Ga2Zn2Ca2Sr [#166] | PET-OMat-S (machine-learned potential) (remark: without LO-TO splitting) | highest Γ-point phonon frequency: 188 1/cm
rhombohedral Al4C3 [#166], -3% strain applied along the [1-100] axis | PBEsol on HSE06 bands + SOC | isotropic average of the electron mobility at T = 300 K: 190.3 cm²/(V s) | μn (∥ stress, 300 K): 119.3 cm²/(V s) | mean transverse electron mobility (⊥ to the loading axis, 300 K): 225.8 cm²/(V s) | hole mobility μh at 300 K (averaged over directions): 72.25 cm²/(V s) | hole mobility along the stress direction at 300 K: 161.7 cm²/(V s) | average hole mobility perpendicular to the stress at 300 K: 27.53 cm²/(V s)
TiNi2Si [P63/mmc] | PET-OMat-S (machine-learned potential) | compression modulus: 186 GPa
C2H3AuClN [P21/m] | BEEF-vdW (remark: doubtful: it relaxed to a cell whose proportions differ from the given one's by over 8%) | calculated band-gap energy: 3.97 eV
ZnAlGa2Fe8 [#2] | MACE-MPA-0 (machine-learned potential) | compression modulus: 175 GPa
NiZnHf [#107] | r2SCAN+rVV10 | E_f: -0.27 eV/atom
AuRh5 [#123] | hybrid DFT (HSE06) | volume per atom: 14.2 Å³ per atom
Na3AuO [Pm-3m] | DFT (LDA) | mh* (harmonic average over directions): 0.598 m₀
ScYLa2 [#47] | hybrid DFT (HSE06) | calculated band-gap energy: 0.00 eV
Nb2BP [#194] | hybrid DFT (HSE06) | min. optical phonon freq. at Γ (imag. as negative): 139.8 1/cm
Al3BP3As [Pmm2], +1.5% biaxial strain in the (001) plane, other dimensions held | DFT (PBEsol) (remark: without LO-TO splitting) | highest Γ-point phonon frequency: 620 1/cm
NaCl-type GaTe, (001) plane strained biaxially by +2.25%, remaining dimensions unchanged | optPBE-vdW | density of electronic states g(E) within roughly 0.2 eV on either side of the Fermi level: 0.499 states/eV per atom | ⟨vF⟩: 9.259 10⁵ m/s | energy difference ΔE with respect to the unstrained lattice: 7.146 meV atom⁻¹ | ⟨σ∥⟩ (tension positive): 1.893 GPa
GaCu3Sc2 [#166] | DFT (PBEsol) | compression modulus: 116 GPa
WVS3Se [#156] | r2SCAN+D3(BJ) | min. optical phonon freq. at Γ (imag. as negative): 26.92 1/cm
ordered MgSn0.5Ge0.5O3 [#146] | PET-OMAD-S (machine-learned potential) | compression modulus: 158 GPa
Zn2SiO4 [Cmc21] | SevenNet-0+D3(BJ) (machine-learned potential) | volume per atom: 9.1 Å³ per atom [observed: Zn2SiO4 (R-3): volume 12.42 Å³/atom (diffraction)]
AuIrTe2 [R-3m] | DFT (r2SCAN) | mh* (harmonic average over directions): 0.780 m₀
PbSn2Si5 [#111], -1.5% strain applied along the [001] axis | GFN1-xTB (tight binding) | min. optical phonon freq. at Γ (imag. as negative): 26.49 1/cm
MnScAgCl6 [#149] | DFT (PBEsol) | compression modulus: 38 GPa
In2AgPS2 [#119] | MACE-MPA-0 (machine-learned potential) | isotropic shear modulus μ (Hill approximation): 16.55 GPa | E_Hill: 45.13 GPa | second-order elastic constant C11: 88.23 GPa | second-order elastic constant C12: 30.36 GPa | second-order elastic constant C13: 48.28 GPa | second-order elastic constant C33: 65.85 GPa
K2CaMgAs2 [P-4m2] | DFT (r2SCAN) | average electron effective mass: 0.20 m₀
K3CuO2 [Ibam] | DFT (PBEsol) (remark: without LO-TO splitting) | highest Γ-point phonon frequency: 528 1/cm
In2CdSiO6 [#146], +1.5% isotropic strain within the (0001) plane | DFT (r2SCAN) | min. optical phonon freq. at Γ (imag. as negative): 99.15 1/cm | orientationally averaged electronic relative permittivity εr,∞: 4.292 | n_avg (long-wavelength limit, mean over directions): 2.072 | Δn (ne − no): -0.075
AlPSe4 [I-4] | DFT (r2SCAN) | calculated band-gap energy: 1.69 eV
Pd3Ni3Na4 [#8] | hybrid DFT (HSE06) | magnetization M: 0.31 Bohr magnetons per atom
HgInPTe [R3m] | WC | E_f: -0.14 eV/atom
wurtzite MgTe [#186], -3% strain applied along the [11-20] axis | PET-MAD-S 1.6 (machine-learned potential) | volume per atom: 33.4 Å³ per atom [observed: unstrained MgTe (P63mc): volume 32.42 Å³/atom (diffraction)]
ordered Mg0.5Hg0.5SnP2 [#82] | vdW-DF-cx | volume per atom: 25.5 Å³ per atom
InLiS2 [#166] | DFT (PBEsol) | calculated direct gap Eg,dir: 1.798 eV [observed: InLiS2 (orthorhombic, Pna21): band gap 3.57 eV]
Si4GeSn3 [P2] | r2SCAN+rVV10 | E_f: 0.14 eV/atom
ZnPb3S2Se2 [#160], with the lattice vectors of Pb3CdS2Se2 | hybrid DFT (HSE06) | calculated direct gap Eg,dir: 1.006 eV
In2CuO4 [P4/ncc], on the lattice of Bi2CuO4 | HISS | magnetization M: 0.14 Bohr magnetons per atom